crystal	space group	experiment	functional	result
Zr6CCl14	Cmce, no. 64	-	DFT (r2SCAN)	a-axis electron effective mass 6.8 m₀; electron mass parallel to the c-axis 8.5 m₀; electron mass parallel to the b-axis 8.6 m₀
Gd6Al2GeS14	P3, no. 143	-	DFT (r2SCAN)	average QTAIM atomic volume of Gd 16.6 Å^3; average QTAIM atomic volume of Al 4.8 Å^3; average QTAIM atomic volume of Ge 11.9 Å^3; average QTAIM atomic volume of S 26.8 Å^3
Tl2Cu2US4	C2/m, no. 12	-	r²SCAN shifted to the HSE06 gap	refractive index at 589 nm at 5° to the c axis 2.74; principal refractive index at 589 nm (axis close to the bc-plane normal) 2.97; refractive index nb at 589 nm 3.00
BiMn2ScO6	R3, no. 146	-	r²SCAN+U	formation enthalpy -2.28 eV per atom
CrFe2Zn	Cmmm	-	DFT (r2SCAN)	Vzz(Cr) 0.34 ×10²¹ V/m²; asymmetry parameter of the electric field gradient at Cr 0.61; magnitude of the Cr quadrupole coupling constant 1.24 MHz; position of the highest-frequency peak in the chromium NQR spectrum 0.656 MHz; Vzz(Fe) 3.88 ×10²¹ V/m²; asymmetry parameter of the electric field gradient at Fe 0.12
Y2Ir4AlSn3	P-4m2, no. 115	-	DFT (r2SCAN)	formation enthalpy -0.65 eV per atom
Ba2ScSnTe5	Cmc21	-	r²SCAN+rVV10	Vzz(Sc) 0.99 ×10²¹ V/m²; asymmetry parameter of the electric field gradient at Sc 0.64; magnitude of the Sc quadrupole coupling constant 5.26 MHz; position of the highest-frequency peak in the scandium NQR spectrum 1.08 MHz; Vzz(Sn) 10.0 ×10²¹ V/m²; asymmetry parameter of the electric field gradient at Sn 0.87
Fe2RuGe	Pmmm, no. 47	-	DFT (r2SCAN)	reflectance at a wavelength of 450 nm 56 %; reflectance at a wavelength of 550 nm 55 %; reflectance at a wavelength of 633 nm 56 %; reflectance at a wavelength of 650 nm 56 %
Sr2MnNi3Ge4	P-4m2, no. 115	-	DFT (r2SCAN)	magnetisation μ0M 0.22 T; spin polarization of the density of states at the Fermi level 7 %
Rh2Zn3Sn2	P6_3/mmc, no. 194	-	DFT (r2SCAN)	ρλ along the worst axis 19.2 ×10⁻¹⁶ Ω m²
Sr2PdPtO6	R-3, no. 148	-	hybrid DFT (HSE06)	theoretical energy gap 1.26 eV
SbAs	R-3m, no. 166	SbAs (R3m): band gap 0 eV (metallic, no gap)	hybrid DFT (HSE06)	bandgap calculated with spin–orbit coupling (SOC) 0.00 eV
CmZnAsO	P4/nmm	-	DFT (r2SCAN)	⟨V_Bader⟩(Cm) 18.5 Å^3; average QTAIM atomic volume of Zn 13.8 Å^3; average QTAIM atomic volume of As 27.0 Å^3; average QTAIM atomic volume of O 12.3 Å^3
HfMn2B2	I4/mmm	-	DFT (r2SCAN)	absolute value of the spin moment μS at the Mn site (SOC included) 2.32 μ_B
La2O2(O2)	Amm2	-	DFT (r2SCAN)	r2SCAN band gap without spin-orbit coupling 2.84 eV
Ba7Ti(BO3)6	R-3	-	DFT (r2SCAN)	minimum boron–oxygen bond distance d_min 1.37 Å; minimum titanium–oxygen bond distance d_min 1.97 Å; minimum barium–oxygen bond distance d_min 2.61 Å
MnMoF6	P-1, no. 2	-	r²SCAN+U	K0 17 GPa
YAg3Ga3	P2_1/m, no. 11	-	DFT (r2SCAN)	CIE L* 84; CIELAB a* -1; b* 0.00; C* 1
RbKSiOSeS	P-1, no. 2	-	r²SCAN with spin–orbit coupling	electronic band gap at the r2SCAN+SOC level 3.58 eV
BaMg3Ga	P2_1/m, no. 11	-	DFT (r2SCAN)	average QTAIM atomic volume of Ba 32.9 Å^3; average QTAIM atomic volume of Mg 18.3 Å^3; average QTAIM atomic volume of Ga 50.8 Å^3
BaSr2Au2	P2_1/m, no. 11	-	DFT (r2SCAN)	K0 28 GPa
Tl2TcBr6	Fm-3m, no. 225	-	r²SCAN+rVV10	me* 1.50 m₀
ZrSe2S	P2_1/m, no. 11	-	r²SCAN+rVV10	elastic stiffness constant C46 1.6 GPa
AgHfSi2O7	C2, no. 5	-	DFT (r2SCAN)	electron density-of-states effective mass 7.8 m₀; conduction-band effective DOS at 300 K 5.4e+20 cm^-3; spacing of the two lowest conduction bands in the spin channel of the CBM 4.13 eV; effective mass of a hole (m*h) 5.4 m₀; hole DOS mass mdh 7.4 m₀; VB effective density of states at 300 K 5.1e+20 cm^-3